Benchmark for delafossite AgFeO2 (R-3m)

Curie-Weiss temperature: calculated: r2SCAN+U -56 K | lab: -139 K (from the magnetic susceptibility, on a polycrystal)
Band gap: calculated: DFT (r2SCAN) 0.93 eV; r2SCAN+U 1.57 eV; r2SCAN+U+rVV10 1.49 eV; GW (G0W0@r2SCAN) 2.05 eV; r2SCANh 2.04 eV; r2SCAN+rVV10 0.91 eV; hybrid DFT (HSE06) 2.37 eV; DFT (PBE) 0.22 eV | lab: 1.82 eV (optical gap, 3-layer polytype, powder, diffuse reflectance)
Density: calculated: r2SCAN+U 6.51 g/cm³; r2SCAN+rVV10 6.65 g/cm³; r2SCAN+U+rVV10 6.58 g/cm³; hybrid DFT (HSE06) 6.51 g/cm³; DFT (PBE) 6.42 g/cm³; r2SCANh 6.58 g/cm³; DFT (r2SCAN) 6.57 g/cm³ | lab: 6.39 g/cm³ (delafossite, single crystal, Berman balance in toluene)
Volume: calculated: r2SCAN+U 12.48 Å³/atom; r2SCAN+U+rVV10 12.34 Å³/atom; DFT (PBE) 12.66 Å³/atom; r2SCAN+rVV10 12.23 Å³/atom; r2SCANh 12.35 Å³/atom; hybrid DFT (HSE06) 12.49 Å³/atom; DFT (r2SCAN) 12.37 Å³/atom | lab: 12.39 Å³/atom (diffraction)
Highest zone-center phonon (calculated without LO-TO splitting): calculated: r2SCAN+U 633 cm⁻¹ | lab: 645 cm⁻¹ (3R delafossite, single crystal, 300 K, Raman spectroscopy)